{"compound": "CdAl2Se2Te2", "space_group": "C2", "system": "+1.5% biaxial strain in the (001) plane", "method": "PW91", "electron band mass [m0]": 0.19}
{"compound": "CoP4", "space_group": "Immm", "method": "SCAN", "calculated band-gap energy [eV]": 0.00}
{"compound": "CdIn2GeO6", "space_group": "P-6m2", "method": "MS2", "density of states within about 0.2 eV of the Fermi energy [states/eV per atom]": 0.077}
{"compound": "GdLa3AsP7", "space_group": "Cc", "method": "PBE+U", "ΔE_f [eV atom⁻¹]": -1.08}
{"compound": "C14 HfAl2", "space_group": "P63/mmc", "system": "+1% biaxial strain in the (0001) plane", "method": "r2SCAN meta-GGA", "strain energy per atom [meV atom⁻¹]": 3.012, "avg. in-plane stress (+ = tension) [GPa]": 2.836}
{"compound": "cubic PbHfO3", "space_group": "Pm-3m", "system": "started as Pm-3m", "method": "HSE06@PBE", "calculated band-gap energy [eV]": 3.52, "lab value": "PbHfO3 (perovskite, Pbam): band gap = 3.4 eV (optical measurement)"}
{"compound": "YSc2InN4", "space_group": "Cmme", "method": "PET-MAD-S 1.6+D3(BJ) (machine-learned potential)", "bulk modulus B_0 [GPa]": 185}
{"compound": "zincblende ZnS", "space_group": "F-43m", "method": "revTPSS", "remark": "doubtful: it includes the strain energy of another functional's geometry", "total-energy difference E − E_P63mc [meV atom⁻¹]": -0.50}
{"compound": "MnCoNi2", "space_group": "Pmmm", "system": "-0.75% uniaxial strain along [010]", "method": "BLYP", "density of states within about 0.2 eV of the Fermi energy [states/eV per atom]": 0.927, "⟨v_F⟩ [10⁵ m/s]": 2.661, "spin polarization ratio near the Fermi energy [%]": -26.04, "max. atomic spin moment m_s [Bohr magnetons]": 3.214}
{"compound": "Tl3AsS3", "space_group": "R3m", "system": "+2% biaxial strain in the (11-20) plane", "method": "DFT (PBEsol)", "cell length c [Å]": 7.114, "density [g/cm^3]": 7.071, "⟨d_NN⟩ [Å]": 2.579, "shortest center-to-vertex distance in the As coordination polyhedron [Å]": 2.270, "d_max from As to its first coordination shell [Å]": 2.278, "out-of-plane strain ε_⊥ for the (11-20) orientation [%]": -1.464, "lab value": "unstrained Tl3AsS3 (R3m): a = 9.571, c = 6.989 Å (single crystal, single-crystal diffraction); unstrained Tl3AsS3 (ellisite, R3m): density = 7.1 g/cm³ (synthetic)"}
{"compound": "MoSiC2", "space_group": "P3m1", "system": "+1.5% biaxial strain in the (0001) plane", "method": "r2SCAN meta-GGA", "lattice parameter a [Å]": 3.164, "cell length c [Å]": 10.88, "density [g/cm^3]": 5.211, "⟨d_NN⟩ [Å]": 1.941, "shortest center-to-vertex distance in the Mo coordination polyhedron [Å]": 1.978, "d_max from Mo to its first coordination shell [Å]": 2.128}
{"compound": "Ge2TeSe", "space_group": "Pmc2_1", "system": "+1.2% biaxial strain in the (001) plane", "method": "GLLB-SC", "calculated lowest direct bandgap [eV]": 1.208}